* BaSrRhH5 [Imm2], -2.4% uniaxial strain along [100]: vdW-DF-cx average electron effective mass 0.64 m0
* Ge2 Ni3 Ru3 Si2 [Cm], +1% biaxial strain parallel to (010): r2SCAN DOS within ~0.2 eV of EF 0.671 states/eV per atom, ΔE vs. the undeformed cell 1.838 meV atom⁻¹, average in-plane stress (σxx + σyy)/2 (tensile > 0) 2.117 GPa
* C1 Y3 [R-3m], P = 1.5 GPa: PBEsol DOS within ~0.2 eV of EF 1.032 states/eV per atom, average band velocity magnitude at EF 1.985 10⁵ m/s
* ZrSiO4 [Cmmm]: PBEsol (remark: without LO-TO splitting) highest Γ-point phonon frequency 833 1/cm [lab value: ZrSiO4 (zircon, tetragonal, I41/amd): highest zone-centre phonon 1008 cm⁻¹ (Raman spectroscopy)]
* Ti2SiGe [Pmmm]: revTPSS calculated energy gap 0.0 eV
* Ag4 Ca3 In2 [C2/m], -1.2% [100] uniaxial strain: SevenNet-l3i5 (machine-learned potential) volume per atom 25 Å3/atom
* Cu12 Ga3 Ge1 [Fmm2], -0.5% biaxial strain parallel to (100): MACE-MPA-0 (machine-learned potential) volume per atom 13 Å3/atom
* Al8 Eu2 Ge3 Rh2 Si1 [I4mm], P = 4 GPa: PBEsol magnetic moment 0.9 μB/atom
* Co3 Ni3 Ru2 Ta2 Ti2 [P1]: PBEsol DOS within ~0.4 eV of EF 1.126 states/eV per atom
* Ba2 O5 Pd3 [Cmmm]: PET-OMat-S (machine-learned potential) frequency of the lowest Γ-point optical mode (negative values denote imaginary frequencies) -138.9 1/cm
* Nb2 Rb3 S11 [C2/c], lattice fixed to that of K3Nb2S11: PBEsol (remark: doubtful: the differences between the cells may be largely numerical noise or rounding) average electron effective mass 3.66 m0
* Fe1 Mn3 Ni4 [I4/mmm]: r2SCAN (remark: doubtful: it relaxed to a cell whose proportions differ from the given one's by over 8%) ΔEf -0.2 eV atom⁻¹
* K2Pd2CoS4 [Fmmm], spins alternating (001) planes: HSE06 magnetic moment 0.0 μB/atom
* Mo2 Nb1 Te6 [P-6m2]: vdW-DF3-opt1 ΔEf -0.3 eV atom⁻¹
* C9H8BrNO [P-1], P = 6 GPa: r²SCAN+D3(BJ) volume per atom 8 Å3/atom [lab value: C9H8BrNO (P-1) at ambient pressure: volume 10.67 Å³/atom (298 K, diffraction)]
* Co2 Ir1 Nb2 Ru3 [Pmm2]: r2SCAN cell parameter a 3.798 angstrom, cell length b 3.841 angstrom, cell parameter along the c axis 7.522 angstrom, volumetric mass density 12.09 g/cm^3, mean nearest-neighbour distance 2.637 angstrom, smallest first-neighbour distance of iridium 2.658 angstrom